Computed values

Compound & Space group & System & Functional & Result & experiment \\
\hline
MoTcAlB₂ & Cmcm, orthorhombic & - & r²SCAN & elastic shear modulus 152 GPa; Young's modulus 382 GPa & - \\
CaTaNbO4 & Pma2 & temperature: 300 & HSE06 & c-axis lattice thermal conductivity at 300 K from the Boltzmann transport equation with HSE06 34.72 W/mK & - \\
CuCdAlTe₃ & Cm, monoclinic & - & HSE06 & n-type Fermi surface complexity factor Nv*K* from HSE06 0.9; me* (HSE06, lightest direction) 0.12 m0; largest principal electron effective mass (HSE06) 0.19 m0; minimum vertical separation between the two lowest conduction bands near the CBM (HSE06) 0.83 eV; assured Fermi surface complexity factor for electrons from HSE06 0.9; assured electron density-of-states effective mass (HSE06) 0.14 m0 & - \\
Mg₃Zr₉C₂N₁₀ & P3̄m1, trigonal & - & GGA-PBEsol & ρ 6.28 g/cc; decomposition energy ΔEd (compound minus competing phases) -9 meV/atom; electronic DOS g(EF) 0.14 per eV per atom & - \\
YWB₄ & Pbam, orthorhombic & - & r2SCAN+rVV10, without spin-orbit coupling, over all directions & electron band mass 0.51 m0 & - \\
boron oxide & Imm2, orthorhombic & temperature: 300 & r²SCAN & lattice thermal conductivity κL in the c direction at 300 K from the phonon BTE with the r2SCAN functional 100.53 W/mK & B2O3 (amorphous): thermal conductivity 0.58 W/(m K) (300 K) \\
ordered CuAlTe₁.₅Se₀.₅ & C2, monoclinic & - & r2SCAN+rVV10 & elastic shear modulus 28 GPa; Young's modulus 73 GPa & - \\
Hg2SnSe4 & I-4 & - & r²SCAN & r2SCAN-calculated ε_inf 9.52 & - \\
AcMg₂Cd₄ & I4/mmm, tetragonal & - & the Boltzmann equation for a metal (r2SCAN, scaled by Ziman's formula, with PBEsol's spin-orbit correction) & r2SCAN Ziman electron-phonon resistivity at 77 K, SOC-corrected where applicable 5.51 μΩ·cm & - \\
Ca₃YB₈O₁₅N & P6₃, hexagonal & - & r²SCAN & formation energy -2.8 eV atom⁻¹ & - \\
tetragonal strontium titanate & - & - & HSE06 & theoretical lowest direct bandgap 3.44 eV; theoretical Eg^SOC 3.43 eV & band gap 3.2 eV (single crystal, 4.2 K, spectroscopic ellipsometry), band gap 3.22 eV (perovskite, single crystal, 8 K, photoluminescence) \\
BiScGaO₄ & R3̄m, rhombohedral & - & r²SCAN & polarization-dependent reflectance difference (633 nm) 9 points; average interband ε2 from 800 to 2500 nm 0.0; spectrally averaged (700–1350 nm) volume-normalised absorption of a small nanosphere in water 22.6 μm² per μm³; spectrally averaged (400–700 nm) volume-normalised absorption of a small nanosphere in water 9.3 μm² per μm³ & - \\
AgZn₂InTe₄ & I4̄2m, tetragonal & temperature: 900, bands: hse06, carriers: electrons, doping: 19 & strained cells' levels (r2SCAN, without spin-orbit coupling) & electron deformation potential 6.2 eV & - \\
Ca₂Ru₂O₇ & P2₁, monoclinic & - & r²SCAN & formation energy -2.0 eV atom⁻¹ & - \\
Y₄Ni₃ZrO₁₄ & R3̄m, rhombohedral & temperature: 300, grain: 50, mass of: Y, mass: 44.0 & Boltzmann equation in PET-MAD, on a structure that the potential relaxed and DFT didn't, with Y's mass set to 44 & direction-averaged lattice thermal conductivity κ_lat at 300 K from the phonon BTE with a machine learning potential and one element's atomic mass altered 4.47 W/mK; maximum directional κ_lat at T = 300 K from the phonon BTE with an ML potential and an artificial mass for one element 4.56 W/mK; lattice thermal conductivity along the least conductive direction at 300 K (BTE, machine-learned potential, atomic mass of one element changed) 4.42 W/mK; ratio of maximum to minimum directional lattice thermal conductivity at 300 K from the Boltzmann transport equation with a machine learning potential and a modified atomic mass for one element 1.03; directionally averaged lattice thermal conductivity of the isotopically pure crystal at 300 K from the Boltzmann transport equation using a machine-learned interatomic potential, with a modified mass for one element 4.48 W/mK; mean relative phonon linewidth at 300 K (BTE, machine-learning potential, one element's mass changed) 4.12 % & - \\
LiLa2SbS5 & Pnma & - & r²SCAN & low-frequency dielectric constant 36 & - \\
NbSI₃ & Pna2₁, orthorhombic & - & HSE06 & theoretical lowest direct bandgap 1.92 eV & - \\
Rh3Bi2S2 & R-3m & (0001) surface & r²SCAN & work function φ 4.6 eV & - \\
Ni₂AsSe & P6̄m2, hexagonal & spin-orbit: if heavy & r²SCAN & ρ(300 K) for 8 nm × 8 nm wire (r2SCAN, SOC-corrected where applicable) 36.2 μΩ·cm & - \\
Sc₂ZrO₅ & Cmcm, orthorhombic & temperature: 300 & Boltzmann equation in the hybrid HSE06 & mean phonon thermal conductivity at 300 K from Boltzmann transport with the HSE06 hybrid functional 13.35 W/mK; lattice thermal conductivity along the least conductive direction at 300 K (BTE, HSE06) 11.11 W/mK; lattice thermal conductivity anisotropy ratio κ_max/κ_min at 300 K (BTE, HSE06) 1.34; mean relative phonon linewidth at 300 K (BTE, HSE06) 1.56 %; fractional contribution of the wave-like channel to κph at T = 300 K (BTE, HSE06 force constants) 3.62 % & - \\
NaMg₇V₂O₉F & P4/mmm, tetragonal & - & r²SCAN & average volume per atom 10 A^3/atom & - \\
AgIr₂S₄ & C2/m, monoclinic & - & HSE06, of the electrons alone, at long wavelengths & birefringence Δn 0.209; RI 3.401 & - \\
IrPdIn₂ & Fm3̄m, cubic & - & r²SCAN & elastic shear modulus 24 GPa; Young's modulus 68 GPa & - \\
Be3TeSe2 & Cmc21 & (100) surface & r2SCAN+rVV10 & surface formation energy 0.6 J/m2 & - \\